Simulation summary

Formula, Symmetry, Case, Method, Remark, Result, measured
Cu5Sb, C2/m, "Pb_Sb, 1/6 substitution", r2SCAN meta-GGA, -, density of states within about 0.4 eV of the Fermi level 0.263 states/eV per atom, -
CdPb2SeTe2, C2/m, "(100) surface, film thickness 13.0 Å", TM, doubtful: it includes the strain energy of another functional's geometry, surface energy 0.42 J/m2, -
Sn2In2Mg5, C2/m, "(001) surface, film thickness 12.4 Å", r²SCAN+SOC, -, density of states within about 0.2 eV of the Fermi level 0.373 states/eV per atom, -
BeO, P63/m, "neutral O interstitial, 36-atom cell, Be-rich", GGA-PBEsol, -, formation energy 7.67 eV, -
Ba2CN2BrI, Cm, "neutral C_Br, cell size N_atoms = 28", r²SCAN+D3(BJ)-ATM, doubtful: it relaxed to a cell whose proportions differ from the given one's by over 8%, net spin moment of the cell 3 μB; largest spin moment on one atom 2.400 μB, -
Nb3Ti3Si4, Amm2, "neutral v_Si (site 3 of 3), 30-site supercell, all Δμ = 0 relative to the elemental phases", MACE-MPA-0 (machine-learned potential), -, formation energy 3.03 eV, -
IrRh3Ge4, Pm, "neutral Ge_Ir, cell size N_atoms = 32", r²SCAN+SOC, -, density of states within about 0.4 eV of the Fermi level 0.293 states/eV per atom, -
SnAgCl3, R-3, "(0001) surface, film thickness 12.0 Å", r2SCAN meta-GGA, -, ionization energy 6.92 eV, -
Sn2NiCu3Ag2, Pm, -, HSE06 hybrid DFT, -, density of states within about 0.4 eV of the Fermi level 0.278 states/eV per atom, -
AlAsSiS, P3m1, "sheet, 1 layer", HSE06+D3, -, mean distance to the nearest neighbour 2.341 Å; height between the outermost atoms 4.518 Å; lattice constant a 3.626 Å, -
Cu2ThP2, P-3m1, -, HSE06 hybrid DFT, -, volume 18.2 Å³/atom, volume 18.18 Å³/atom (diffraction)
CrIr5, Cmmm, "(010) surface, 22.7 Å film", HSE06 hybrid DFT, -, net magnetic moment 0.18 μB/atom, -
Ru4TiGe3, Pmmm, -, GGA-PBEsol, -, volume 13.6 Å³/atom, -
Fe2Cs6O5, Cm, -, HSE06 hybrid DFT, -, calculated widest gap near the Fermi level 2.840 eV; calculated gap between filled and empty levels 2.840 eV; largest spin moment on one atom 3.344 μB, -
ScCuIn, P-62m, -, r²SCAN+SOC, doubtful: it includes the strain energy of another functional's geometry, formation energy -0.45 eV/atom, -
Zn2Ni4La, I4/mmm, "(101) surface, film thickness 11.7 Å", HSE03, -, calculated band gap 0.00 eV, -